CoNi$_{4}$Si$_{10}$ (Immm), (010)-plane biaxial strain: +2%; DFT-PBEsol; volume 13.0 Å³/atom
Au$_{7}$InO$_{4}$ (C2/m); PBEsol0; computed band gap 1.98 eV
Al$_{2}$GaInP$_{4}$ (R3m); PET-OMAD-S (machine-learned potential); volume 21.5 Å³/atom
C$_{2}$TaTi (Pmmn), +1.6% uniaxial deformation along [100]; MACE-MPA-0 (machine-learned potential) (remark: without LO-TO splitting); highest zone-center phonon frequency 667 cm-1
Ge$_{3}$Sn (R3m); DFT-PBEsol; formation energy 0.04 eV/atom
GeSn (P3m1), (0001)-plane biaxial strain: -1.2%; DFT-PBEsol; volume 28.1 Å³/atom
rock-salt BaS; DFT-PBEsol; lattice constant a 6.362 Å; density 4.369 g/cm³; mean distance to the nearest neighbour 3.181 Å; shortest distance from S to its first shell of neighbours 3.181 Å; longest distance from S to its first shell of neighbours 3.181 Å; vs measured: a = 6.389 Å (experiment), density 4.25 g/cm³ (cubic, 298 K)
HfW2TaSi4 (Pm); PET-OMat-S (machine-learned potential); shear modulus (Hill average) 95.23 GPa; Young's modulus (Hill average) 245.9 GPa; Poisson's ratio (Hill average) 0.291; longitudinal speed of sound in a polycrystal 5.324 km/s; transverse speed of sound in a polycrystal 2.890 km/s; elastic Debye temperature 386.8 K
BiNa$_{2}$O$_{6}$Sb (R3); PBE+D3(BJ) (remark: doubtful); hole mass (harmonic mean over directions) 5.804 m_e
GeHf$_{2}$O$_{8}$Sn (Immm), (001)-plane biaxial strain: -0.8%; DFT-PBE; lattice constant a 6.262 Å; lattice constant b 6.682 Å; lattice constant c 6.803 Å; density 7.890 g/cm³; mean distance to the nearest neighbour 1.984 Å; shortest distance from Sn to its first shell of neighbours 2.022 Å
KO$_{5}$V$_{2}$ (Pmmn); HSE03; largest spin moment on one atom 0.418 μB
Ni$_{5}$Pt (P2/m), +1.5% uniaxial deformation along [010]; DFT-PBE; density of states within about 0.2 eV of the Fermi level 1.663 states/eV per atom; spin polarisation near the Fermi level -74.47 %; largest spin moment on one atom 0.716 μB; energy relative to the unstrained cell 1.602 meV/atom; uniaxial stress, positive in tension 3.067 GPa
AlAsPSb (Pmn2$_{1}$); DFT-PBEsol; density 4.311 g/cm³; mean distance to the nearest neighbour 2.484 Å; lattice constant a 3.991 Å; lattice constant b 8.231 Å; lattice constant c 5.972 Å; mean distance from the Sb site to its 4 nearest neighbours 2.763 Å
TaWNb (Amm2); DFT-PBEsol; density of states within about 0.2 eV of the Fermi level 0.938 states/eV per atom
Ge$_{2}$Te$_{5}$Ti$_{2}$ (P$\bar{3}$m1), +2% uniaxial deformation along [11$\bar{2}$0]; rev-vdW-DF2; mean transverse strain -0.570 %
Cd$_{2}$HgSeTe$_{2}$ (P3m1); PET-OMat-S+D3(BJ) (machine-learned potential); bulk modulus 42 GPa
LaBrCl2 (Pm), -3% uniaxial strain along [100]; DFT-PBE; energy relative to the unstrained cell 2.496 meV/atom; uniaxial stress, positive in tension -0.929 GPa
AlB$_{2}$N$_{4}$Y (R3m); PET-OMAD-S (machine-learned potential) (remark: without LO-TO splitting); highest zone-center phonon frequency 1100 cm-1
InO$_{6}$RbZr$_{2}$ (I$\bar{4}$2m); revPBE; formation energy -2.46 eV/atom
CGe$_{4}$Si$_{5}$ (Imm2), (001)-plane biaxial strain: +1.5%, cell clamped out of plane; MACE-MPA-0 (machine-learned potential) (remark: without LO-TO splitting); highest zone-center phonon frequency 491 cm-1
CoZn5O6 (P3m1), +2% biaxial strain in the (0001) plane, other dimensions held; DFT-PBE; net magnetic moment 0.25 μB/atom
Au$_{2}$KO$_{4}$Rb (Amm2); DFT-PBEsol; formation energy -0.86 eV/atom
ordered CdS0.25Se0.25Te0.5 (C2/m); DFT-PBE; formation energy -0.35 eV/atom
Ba$_{2}$O$_{6}$SnTa (P4/mmm); MACE-MPA-0 (machine-learned potential); formation energy -2.70 eV/atom
PbIBr (P4/nmm); DFT-PBE; lattice constant a 5.463 Å; lattice constant c 7.668 Å; density 6.009 g/cm³; mean distance to the nearest neighbour 3.316 Å
ordered NaIn0.5Al0.5Cl3 (P4/mmm); DFT-PBE; density of states within about 0.2 eV of the Fermi level 0.144 states/eV per atom
AlAsBN (P$\bar{6}$m2); PBE+D3; formation energy -0.20 eV/atom
BNi$_{6}$Si$_{2}$ (P$\bar{6}$2m), (0001)-plane biaxial strain: +0.5%; DFT-PBEsol; density of states within about 0.2 eV of the Fermi level 0.464 states/eV per atom
RhAl2Ni (P3m1); DFT (r2SCAN) (remark: doubtful: it includes the strain energy of another functional's geometry); formation energy -0.27 eV/atom
Mo6C5 (C2/m); DFT-PBE; volume 11.4 Å³/atom
AlNbO$_{4}$ (P$\bar{4}$m2), under 20 GPa; DFT-PBEsol; volume 8.9 Å³/atom
InS$_{4}$SbTl$_{2}$ (P$\bar{4}$2m); DFT (r2SCAN) (remark: doubtful: it includes the strain energy of another functional's geometry); energy relative to the I-42m order 0.537 meV/atom